First-principles data

GGA-PBEsol predicts that tetragonal ZrPt₂ (No. 139) has a mean density of states in a window of roughly ±0.2 eV centred on EF of 0.606 states/eV per atom, an average band velocity magnitude at EF of 3.636 10⁵ m/s, a Hill-averaged shear modulus GH of 45.81 GPa, a Hill-averaged Young's modulus of 128.0 GPa, a single-crystal elastic constant C11 of 231.8 GPa and a single-crystal elastic constant C12 of 221.2 GPa.
r²SCAN predicts that monoclinic Cs₅HBr₂F₂ (No. 12) has a D_calc of 3.990 g/cc, an average nearest-neighbour interatomic distance of 3.157 angstrom, a cell length a of 15.45 angstrom, a unit-cell edge length b of 4.607 angstrom, a length of lattice vector c of 11.54 angstrom and a lattice parameter β (conventional cell) of 118.9 °.
optB88-vdW predicts that cubic Ni₇Au (No. 225) has a net magnetization of 0.5 μB per atom.
GLLB-SC gives trigonal HfTi₂SnC₄ (No. 156) (remark: doubtful) an electron band mass of 1.09 mₑ.
HISS gives trigonal TiPt₂S₂Se₄ (No. 156) a computed VBM–CBM gap of 0.7 eV.
r²SCAN predicts that monoclinic Ga₂Al₄N₅As (No. 8) has an average bond length from Ga to its 4 closest atoms of 2.053 angstrom.
PBEsol+DMFT gives MnPd2 (Immm) (remark: not the ground state) a largest long-lived d-shell local moment in the paramagnetic state of 4.033 μB and an instantaneous d-shell moment (maximum over sites) of 4.115 μB.
TPSS predicts that trigonal SrMg₅Sb₄ (No. 164) (remark: doubtful: it includes the strain energy of another functional's geometry) has an enthalpy of formation of -0.6 eV per atom.
SevenNet-l3i5 (machine-learned potential) gives LiAlSnS4 (I-4) (remark: without LO-TO splitting) a top zone-centre optical mode of 426 cm⁻¹.
r²SCAN gives tetragonal TaMoCo₆ (No. 123) a phonon-limited in-plane resistivity ρab at 300 K of 14.31 μΩ cm, a phonon-limited resistivity along the c axis at 300 K of 16.30 μΩ cm, an EPC constant λ of 0.213 and a mean free path of electrons at 300 K of 9.539 nm.
GLLB-SC gives monoclinic SnGe₃S₃Te (No. 6) a directional harmonic mean hole mass ⟨1/mh*⟩⁻¹ of 0.879 mₑ.
HSE predicts that trigonal Cd₃HgZn₂Te₆ (No. 156) (pressure: 1.5 GPa) has a cell length a of 4.487 angstrom, a length of lattice vector c of 22.10 angstrom, a D_calc of 6.180 g/cc, an average nearest-neighbour interatomic distance of 2.722 angstrom, a minimum first-shell distance around Zn of 2.637 angstrom and a first-shell Zn bond distance (max.) of 2.703 angstrom.
HISS gives tetragonal TaNi₆Sn (No. 123) a volume per atom of 12 A^3/atom.
r2SCAN+rVV10 predicts that tetragonal ZnPbP₂ (No. 122) ((001)-plane biaxial strain: +2%) has a volume per atom of 24 A^3/atom.
GGA-PBEsol predicts that Sc2InAlN4 (R-3m) has a single-crystal elastic constant C13 of 102.3 GPa, a single-crystal elastic constant C33 of 423.6 GPa, a single-crystal elastic constant C44 of 108.2 GPa, a Hill-averaged Poisson ratio of 0.254, a polycrystalline longitudinal sound velocity of 8.299 km s⁻¹ and an isotropic aggregate VS of 4.768 km s⁻¹.
PET-OMAD-S (machine-learned potential) predicts that pyrite palladium diselenide has a volume per atom of 19 A^3/atom. In experiments on PdSe2 (Pbca), the volume is 21.20 Å³/atom (diffraction).
GGA-PBEsol gives tetragonal RuPtNi₂Ge₂ (No. 99) a mean density of states in a window of roughly ±0.2 eV centred on EF of 0.891 states/eV per atom, a degree of spin polarisation around EF of -4.01 %, a Hill-averaged shear modulus GH of 46.52 GPa, a Hill-averaged Young's modulus of 130.3 GPa, a single-crystal elastic constant C11 of 241.4 GPa and a single-crystal elastic constant C12 of 211.7 GPa.
HSE06+D3 gives triclinic ScBrCl₂ (No. 1) a maximum zone-centre vibrational frequency of the computational cell of 348.9 cm⁻¹ and a ΔH_mix relative to ScBr₃ (R3̄) and ScCl₃ (R3̄) of 2.615 meV/atom.
LDA predicts that RbKCaH4 (I4mm) has a Debye temperature derived from elastic moduli of 324.4 K.
HISS predicts that orthorhombic Na₄Au₂PSb (No. 38) has a computed Eg (direct) of 0.893 eV.
GGA-PBEsol predicts that La4Se3SCl4 (Pm) (remark: without LO-TO splitting) has a top zone-centre optical mode of 246 cm⁻¹.
r²SCAN gives tetragonal LiAgGa₂S₄ (No. 121) a cell length a of 5.269 angstrom, a length of lattice vector c of 11.86 angstrom, a D_calc of 3.857 g/cc and an average nearest-neighbour interatomic distance of 2.341 angstrom.
HSE gives rhombohedral Sn₃NO₄F₃ (No. 146) (pressure: 10 GPa) (remark: doubtful: two programs disagree under PBEsol) a computed VBM–CBM gap of 1.7 eV.
MACE-MPA-0 (machine-learned potential) predicts that hexagonal ZrAgSn (No. 186) has a bulk modulus B0 of 87 GPa.
N12 gives PdIn3Zn4 (P4/mmm) a volume per atom of 19 A^3/atom.
AM05 gives orthorhombic Cs₂ZnSi (No. 63) a volume per atom of 37 A^3/atom.
r²SCAN gives monoclinic Rb₂NaRhI₄Br₂ (No. 12) (pressure: 1 GPa) an ε(0) of 9.
PET-MAD-S 1.6+D3(BJ) (machine-learned potential) gives Hf3ZrO8 (P-4m2) (-1.5% biaxial strain in the (100) plane) an energy relative to the unstrained structure of 5.038 meV/atom and a mean in-plane stress (negative in compression) of -5.070 GPa.
HSE predicts that tetragonal Mg₂ScGe (No. 123) has a computed VBM–CBM gap of 0.0 eV.
LDA predicts that monoclinic CdI₃ (No. 5) (remark: doubtful: it relaxed to a cell whose proportions differ from the given one's by over 8%) has a volume per atom of 39 A^3/atom.
GGA-PBEsol predicts that monoclinic BaSe₃ (barium triselenide) (No. 12) has an enthalpy of formation of -1.0 eV per atom.
GGA-PBEsol gives tetragonal Cs₂K₂Mg₄Bi₃Sb (No. 107) an enthalpy of formation of -0.5 eV per atom.